Simulation summary

rev-vdW-DF2 run on trigonal W4S5Te3 [#156] finished: enthalpy of formation = -0.55 eV atom⁻¹
DFT-r2SCAN run on rhombohedral Hf2Zr2N3 [#160], -0.8% biaxial strain in the (0001) plane, indexed on the ordered cell (remark: doubtful) finished: D(E) averaged from about 0.4 eV below to about 0.4 eV above EF = 0.416 states/eV per atom
PW91 run on In2NAs [R3m] finished: D(E) averaged from about 0.2 eV below to about 0.2 eV above EF = 0.196 states/eV per atom, mean Fermi speed = 3.573 10⁵ m/s
DFT-PBEsol run on orthorhombic GaAlNP [#25] finished: lattice parameter a = 3.487 Å, b lattice parameter = 3.530 Å, unit-cell edge length c = 4.896 Å
DFT-PBE run on GaF3 [R-3c], neutral Ga interstitial, 32-atom cell finished: largest host-atom relaxation distance = 0.265 Å
HSE06@PBE run on orthorhombic MgHgZnTe3 [#44], (100) surface, film 4.5 angstroms in thickness finished: calculated Eg = 2.49 eV
DFT-PBEsol run on CdAl2S4 [I41/amd], In substituting for Al, 1 in 8 finished: lattice parameter a = 7.306 Å, unit-cell edge length c = 10.31 Å, average distance from the impurity site to the 6 nearest atoms = 2.591 Å, relative change in mean atomic volume = 2.160 %
DFT (LDA) run on cubic CaAu2Cd [#225], zinc on the gold site, 1 in every 16 substituted (remark: doubtful: it includes the strain energy of another functional's geometry) finished: substitution energy E_sub = 0.90 eV
DFT-PBEsol run on orthorhombic PtPdGeSi [#31], (100) surface, film 7.2 angstroms in thickness finished: work function φ = 4.74 eV
DFT-PBEsol run on SiGe [Cm], neutral Si vacancy (site 3 of 5), 30-atom cell finished: mean outward relaxation of the nearest neighbours around the defect = -0.294 Å, largest host-atom relaxation distance = 0.494 Å
DFT-PBE run on tetragonal ScNi4N5 [#123] finished: net spin moment = 0.04 μB/atom
DFT-PBE run on WC-type NbN [P-6m2], (11-20) surface, 8.9 Å film finished: surface energy σ = 2.85 J/m²
HSE06@PBE run on orthorhombic LiC [#71], gallium on the carbon site, 1 in every 16 substituted (remark: doubtful) finished: calculated largest Eg near the Fermi energy = 1.726 eV
MS2 run on L12 TaCo3 [#221], (111) surface, film 10.4 angstroms in thickness (remark: doubtful: it includes the strain energy of another functional's geometry) finished: surface energy σ = 3.28 J/m²
DFT (LDA) run on cubic PbGe [#216] (remark: doubtful: it includes the strain energy of another functional's geometry) finished: enthalpy of formation = 0.31 eV atom⁻¹
DFT-PBE run on tetragonal RuCuAl4 [#97], (100) surface, film 12.0 angstroms in thickness finished: surface energy σ = 1.58 J/m²
PET-OMAD-S (machine-learned potential) run on monoclinic LiSrB3S6 [#9] finished: enthalpy of formation = -0.91 eV atom⁻¹
vdW-DF-C09 run on hexagonal Y2In [#194], (11-20) surface, film 10.6 angstroms in thickness finished: surface energy σ = 1.26 J/m²
DFT (LDA) run on rhombohedral NiClI [#160], 2D form, thickness 1 layer finished: net spin moment = 0.58 μB/atom
DFT-PBEsol run on hexagonal ZrWC2 [#187] finished: enthalpy of formation = -0.47 eV atom⁻¹
DFT-PBEsol run on monoclinic CdBiO2Br [#11], (010) surface, film 4.2 angstroms in thickness finished: IP = 6.68 eV
DFT (LDA) run on monoclinic Ge5SSeTe3 [#8] (remark: doubtful: it includes the strain energy of another functional's geometry) finished: enthalpy of formation = -0.12 eV atom⁻¹
DFT-PBEsol run on wurtzite CdSe [#186] finished: enthalpy of formation = -0.56 eV atom⁻¹ [measured: formation enthalpy -144.8 kJ/mol (hexagonal, 298 K)]
DFT-r2SCAN run on open-framework Si (Si24), neutral monovacancy (site 2 of 3), 36-site supercell, all Δμ = 0 relative to the elemental phases finished: defect formation energy = 4.23 eV
SCAN run on monoclinic Ru2Ni3PtAl6 [#8] finished: D(E) averaged from about 0.4 eV below to about 0.4 eV above EF = 0.373 states/eV per atom
DFT-PBE run on zinc-blende BP, (110) surface, film 9.6 angstroms in thickness finished: surface energy σ = 1.94 J/m²
DFT-PBEsol run on tetragonal Fe2Mn [#139], (001) surface, film 21.1 angstroms in thickness (remark: doubtful) finished: average distance from each atom to its closest neighbor = 2.427 Å, geometric slab thickness excluding atomic radii = 19.27 Å, min. internuclear distance = 2.423 Å
DFT-PBE run on TaOs2Al [Fm-3m], (110) surface, 4.4 Å film finished: D(E) averaged from about 0.2 eV below to about 0.2 eV above EF = 0.893 states/eV per atom
DFT-PBEsol run on ferroelectric LiTaO3 finished: calculated largest Eg near the Fermi energy = 3.701 eV, calculated energy gap between occupied and unoccupied states = 3.701 eV [measured: optical gap 4.64 eV (single crystal, optical absorption)]
DFT-PBE run on tetragonal MoGeSi [#107], (110) surface, film 11.5 angstroms in thickness finished: work function φ = 4.16 eV
DFT-r2SCAN run on CoNi3Si4 [Pm], neutral Co-on-Si antisite (site 1 of 4), 32-atom cell, from the pure elements (remark: doubtful: it includes the strain energy of another functional's geometry) finished: defect formation energy = 2.20 eV
DFT-r2SCAN run on Ag4GeCS6 [Cm] (remark: doubtful: the cell and its end members may not have kept one structure) finished: ΔH_mix relative to Ag2GeS3 (Cmc21) and Ag2CS3 (Cmc21) = 47.39 meV/atom